Calculated properties

With HSE, we obtain for a (100) film of CaAgCuSi2 (about 8 Å thick, with Cd for the outermost Ag) a calculated band-gap energy of 0.00 eV. With HSEsol, we obtain for a (001) film of Ba3Ag2Sn2 (about 8 Å thick (on the ordered crystal's own axes)) a calculated band-gap energy of 0.00 eV. Calculations on AlInO2 (I4mm) with SG4 yield a calculated band-gap energy of 2.29 eV. Calculations on Zr4In2N (001) (I41/amd) (13.8 Å thick) with HSE yield a calculated band-gap energy of 0.00 eV. With HSE, we obtain for a (010) surface slab of MgIn3Sn2 (≈14-Å-thick layer with the outermost Sn substituted by Ge, indices in the ordered crystal's lattice basis) a calculated band-gap energy of 0.00 eV. Calculations on Fe2PtAl3 (110) (P4/mmm) (8.2 Å thick) with LDA yield a calculated band-gap energy of 0.00 eV. Calculations on SrGeV2O8 (100) (C2/m) (12.6 Å thick) with HSEsol yield a calculated band-gap energy of 2.45 eV. Calculations on HfTa3 (P4/mmm) with HSE yield a calculated band-gap energy of 0.00 eV. Calculations on Cr2Hf2C3 (001) (C2/m) (4.8 Å thick) with HSE yield a calculated band-gap energy of 0.00 eV. Calculations on Pd3Au8 (001) (C2/m) (9.9 Å thick) with HISS yield a calculated band-gap energy of 0.00 eV. When TiIrGe (Pnma) is measured, the band gap is 0 eV (a metal, no gap). Calculations on TiIrGe (P-6m2) with WC yield a calculated band-gap energy of 0.00 eV. Calculations on a (100) surface slab of YMnPdSi2 (thickness t ≈ 8 Å) with r²SCAN yield a calculated band-gap energy of 0.00 eV.